Within PET-MAD-S 1.6 (machine-learned potential), BiCu<sub>3</sub>InPd [P-6m2] (remark: without LO-TO splitting) is found to have a highest Γ-point phonon frequency of 188 cm^-1.
Within LDA, SiTi [Cmmm] (+3% biaxial strain parallel to (001)) (remark: without LO-TO splitting) is found to have a highest Γ-point phonon frequency of 365 cm^-1.
Within Stillinger-Weber (force field), Hg<sub>2</sub>SeTe<sub>3</sub>Zn<sub>2</sub> [Pm] (remark: without LO-TO splitting) is found to have a highest Γ-point phonon frequency of 294 cm^-1.
trigonal Te [P3121] was studied in r²SCAN (remark: without LO-TO splitting), where its highest Γ-point phonon frequency equals 142 cm^-1. Experimentally, it has a highest zone-centre phonon of 141 cm⁻¹ (Raman at room temperature).
4H-Au [P6<sub>3</sub>/mmc] was studied in GGA-PBEsol (remark: without LO-TO splitting), where its highest Γ-point phonon frequency equals 148 cm^-1.
Within PET-OMat-S (machine-learned potential), Co<sub>6</sub>NiPd [Pm] (remark: without LO-TO splitting) is found to have a highest Γ-point phonon frequency of 283 cm^-1.
Within MACE-MPA-0 (machine-learned potential), AsGa<sub>2</sub>Sb [P3m1] (remark: without LO-TO splitting) is found to have a highest Γ-point phonon frequency of 228 cm^-1.
Th2In [I4/mcm] was studied in GGA-PBEsol (remark: without LO-TO splitting), where its highest Γ-point phonon frequency equals 169 cm^-1.